With HSE06, we obtain for Ca3AsCl3 (space group Pm-3m, No. 221) a calculated Eg (direct) of 2.72 eV. With HSE06, we obtain for cadmium metaarsenate (space group P-31m, No. 162) a calculated Eg (direct) of 4.59 eV. Calculations on AgCu2NbSe4 (space group P-42m) with HSE06 yield a calculated Eg (direct) of 2.70 eV. Calculations on LaCl3 (space group Pm-3m) with HSE06 yield a calculated Eg (direct) of 4.45 eV. In experiments on LaCl3 (P63/m), the optical gap is 6.53 eV (10 K, luminescence excitation spectrum). With r2SCAN+rVV10, we obtain for Cs2KSbS4 (space group I-42m) a calculated Eg (direct) of 2.76 eV. Calculations on Hg2PbI6 (space group P1, No. 1) with optB86b-vdW yield a calculated Eg (direct) of 1.49 eV. Calculations on LiBeSb (space group P63mc) with HSE06 yield a calculated Eg (direct) of 1.70 eV, a ρ_calc of 4.57 g/cm³ and a formation energy with respect to competing phases of 18 meV/atom. With r2SCAN+rVV10, we obtain for InSiTe3 (space group R-3, No. 148) a calculated Eg (direct) of 1.04 eV. With HSE06, we obtain for Mo2ScNaO8 (space group P-3m1, No. 164) a calculated Eg (direct) of 5.20 eV. Calculations on TaCoPb2O6 (space group Fm-3m, No. 225) with r2SCAN+U yield a calculated Eg (direct) of 1.96 eV. Calculations on GST225 (space group P3m1, No. 156) with HSE06 yield a calculated Eg (direct) of 0.36 eV. When Ge2Sb2Te5 (hexagonal, P-3m1) is measured, the optical gap is 0.5 eV. With HSE06, we obtain for caesium hexafluoroantimonate (space group R-3, No. 148) a calculated Eg (direct) of 7.92 eV.